Compound; Space group; Method; Remark; ΔE_f [eV atom⁻¹]; lab value
Fe3Ni3Se8; C2/m; rev-vdW-DF2; doubtful: it includes the strain energy of another functional's geometry; -0.25; -
Rb2ZrWCl6; P-3m1; PBEsol; -; -1.37; -
WSTe; R3m; optB88-vdW; -; -0.26; -
wurtzite aluminium nitride; -; PET-OMAD-S (machine-learned potential); -; -1.49; formation enthalpy = -76.1 kcal/mol (298 K, dissociation pressure)
ScBiAl2O6; R3; PBEsol; -; -2.71; -
MnAu2; I4/mmm; PBEsol; -; -0.07; -
AgScGe2O6; R-3; PW91; doubtful: it includes the strain energy of another functional's geometry; -1.82; -
MgCu2; Fd-3m; PET-MAD-S 1.6 (machine-learned potential); -; -0.14; formation enthalpy = -33.55 kJ/mol (calorimetry)